## La2PtZn [P4/mmm]
GGA-PBE results
crystal density: 8.708 g/cm³
average nearest-neighbour interatomic distance: 3.193 Å
a: 3.745 Å
unit-cell edge length c: 7.319 Å
average distance from the Pt site to its 8 nearest neighbors: 3.167 Å

## SnSi5Ge6 [Pmm2], uniaxial [010] strain of +0.75%
GFN1-xTB (tight binding) results
strain energy: 0.426 meV/atom
uniaxial tensile stress (negative in compression): 0.737 GPa

## HfSiO4 [P-6m2], +2% biaxial strain in the (10-10) plane, other dimensions held
r²SCAN results
average nearest-neighbour interatomic distance: 1.715 Å
shortest O nearest-neighbour distance: 1.629 Å
longest center-to-vertex distance in the O coordination polyhedron: 1.969 Å

## InAl5N6 [P3m1], at a pressure of 5 GPa
SCAN results
theoretical minimum direct band gap: 1.881 eV

## lanthanum arsenide [P63/mmc], wurtzite starting geometry
LAK results
energy difference ΔE vs. the rock salt (B1) structure: 190.7 meV/atom

## rutile niobium dioxide
PET-MAD-S 1.6 (machine-learned potential) results
atomic volume: 12 A^3/atom
measured: NbO2 (I41/a): volume 11.72 Å³/atom (diffraction)

## Cu2InAlSe4 [P-3m1]
HSE results
theoretical minimum direct band gap: 1.678 eV

## In2AlP3 [P3m1], uniaxial [0001] strain of +1.6%
GLLB-SC results
hole effective mass (harmonic mean over directions): 0.250 m_0

## LaRhSi3 [I4mm]
WC results
electronic DOS in a window of about ±0.2 eV centered on the Fermi energy: 0.357 states/eV per atom

## NaLaZr2O6 [P4/mmm]
GW (G₀W₀@PBE) results
theoretical VBM–CBM gap: 4.5 eV

## PbSnO2 [P4mm], uniaxial [110] strain of +1%
rev-vdW-DF2 results
atomic volume: 19 A^3/atom

## Fe4Co3Pt [Cmmm], ε = +2% along [010], all other strain components zero
GGA-PBEsol results
theoretical VBM–CBM gap: 0.0 eV

## YSc4N5 [R-3m]
GGA-PBE results
remark: doubtful: it includes the strain energy of another functional's geometry
enthalpy of formation: -1.9 eV per atom

## strontium germanate [R32], at a pressure of 5 GPa
GGA-PBE results
theoretical VBM–CBM gap: 1.5 eV
measured: SrGeO3 (cubic perovskite, Pm-3m) at ambient pressure: band gap 2.7 eV

## ordered PbS0.5Se0.5 [P4/nmm]
rev-vdW-DF2 results
theoretical minimum direct band gap: 0.327 eV
measured: PbS0.5Se0.5 (alloy, Fm-3m): band gap 0.33 eV (300 K)

## HfZrTiN3 [I4mm], +1.5% biaxial strain parallel to (100)
SevenNet-l3i5 (machine-learned potential) results
atomic volume: 12 A^3/atom